monoclinic Mg₃CdHgSSe₄ (Pm, monoclinic), -1.2% biaxial strain in the (001) plane; GGA-PBE; calculated energy gap: 0.72 eV
cubic BaZrO3 (Pm-3m); HSE06@PBE; calculated energy gap: 5.05 eV [expt.: band gap = 5.0 eV (perovskite, powder, optical spectroscopy)]
monoclinic CaVAsO₆ (Cm, monoclinic), -1% biaxial strain in the (001) plane; HSE; calculated energy gap: 3.88 eV
KCaCO3F (P-6m2), on the lattice of KSrCO3F; HSE; calculated energy gap: 5.63 eV
B-Ta₂O₅, at 2 GPa; HSE06@PBE; calculated energy gap: 5.06 eV [expt.: Ta2O5 (phase not stated) at ambient pressure: band gap = 3.9 eV]
hexagonal MgSe (P6₃mc, hexagonal); HSE06@PBE; calculated energy gap: 3.44 eV [expt.: MgSe (zincblende, F-43m): band gap = 4.0 eV]
rhombohedral AlNi (R3̄m, rhombohedral), on the lattice of AlCu; GGA-PBEsol; calculated energy gap: 0.00 eV [expt.: unstrained AlNi (CsCl structure, Pm-3m): band gap = 0 eV (metallic, no gap)]
rhombohedral ordered OsGe₀.₂₅Si₀.₇₅ (R3, rhombohedral), -3% biaxial strain in the (11-20) plane; HSE06@PBE (remark: doubtful: the step to a band edge, which was taken from another method's bands, may not hold here); calculated energy gap: 0.62 eV
hexagonal Zr₂NCl (P6̄m2, hexagonal), -1.2% biaxial strain in the (0001) plane; MS2; calculated energy gap: 0.00 eV
cubic KMoIn₂F₆ (Fm3̄m, cubic); LAK; calculated energy gap: 1.10 eV
monoclinic ordered Ge₂.₅Si₀.₅N₄ (Pm, monoclinic), -1% uniaxial strain along [010]; AM05; calculated energy gap: 2.60 eV
trigonal Mg₄GeSiO₈ (P3m1, trigonal), -1.5% biaxial strain in the (0001) plane; HSE06@PBE; calculated energy gap: 5.70 eV
Cs2SnPbI6 (P4/m); HSEsol; calculated energy gap: 1.53 eV [expt.: Cs2SnPbI6 (alloy, Pnma): band gap = 1.35 eV (film, optical absorption onset)]
trigonal InGa₂BSb₄ (P3m1, trigonal); DFT-LDA; calculated energy gap: 0.00 eV
orthorhombic Sn₄SSe₂Te (Pmm2, orthorhombic); HSEsol (remark: doubtful: the step to a band edge, which was taken from another method's bands, may not hold here); calculated energy gap: 0.00 eV
orthorhombic BN (Fmm2, orthorhombic), -2% uniaxial strain along [001]; GW (G₀W₀@PBEsol); calculated energy gap: 5.08 eV [expt.: unstrained BN (hexagonal, P63/mmc): band gap = 6.0 eV]
6H-SiC; GGA-PBE; calculated energy gap: 2.01 eV [expt.: band gap = 2.86 eV (α (mainly 6H), 298 K)]
IrAuCd4Al2 (R3m); GGA-PBEsol; calculated energy gap: 0.00 eV
trigonal Al₅InSb₆ (P31m, trigonal), +2% biaxial strain in the (0001) plane; GGA-PBE; calculated energy gap: 0.55 eV
rhombohedral Ti₂CN (R3̄m, rhombohedral), +2% biaxial strain in the (0001) plane; GGA-PBEsol; calculated energy gap: 0.00 eV
orthorhombic Mn₂HgS₃ (Imm2, orthorhombic), spins alternating (001) planes; DFT-LDA; calculated energy gap: 0.46 eV
TaMoCuAl5 (P4/mmm); optB88-vdW; calculated energy gap: 0.00 eV
tetragonal Nb₂CN (P4/mmm, tetragonal), +1% biaxial strain in the (001) plane, other dimensions held; r²SCAN; calculated energy gap: 0.00 eV
zinc-blende GaP (F-43m), on the lattice of AlP; HSE06@PBE; calculated energy gap: 2.30 eV [expt.: unstrained GaP (zinc blende, F-43m): band gap = 2.26 eV (indirect)]
tetragonal La₂ScFeO₆ (P4/mmm, tetragonal), at 5 GPa; HSE; calculated energy gap: 0.00 eV
tetragonal PbSnO₃ (I4/m, tetragonal), -1% biaxial strain in the (001) plane; GGA-PBE; calculated energy gap: 1.45 eV [expt.: unstrained PbSnO3 (Fd-3m): band gap = 2.8 eV (powder, UV-vis diffuse reflectance)]
Au3In (Fm-3m); TPSS; calculated energy gap: 0.00 eV
WMo2C3 (P-6m2), at 6 GPa; DFT-LDA; calculated energy gap: 0.00 eV
Pt2Mo-type VNi₂ (Immm, orthorhombic), +1% uniaxial strain along [100]; DFT-LDA; calculated energy gap: 0.00 eV
orthorhombic BaSrRu₂O₆ (Imm2, orthorhombic), +3% uniaxial strain along [010], other dimensions held; GGA-PBEsol; calculated energy gap: 0.00 eV
monoclinic In₂Al₂S₅O (C2, monoclinic), -2% uniaxial strain along [100]; HSE06@PBE; calculated energy gap: 1.71 eV
rhombohedral ScGaO₃ (R3c, rhombohedral); HSE; calculated energy gap: 5.68 eV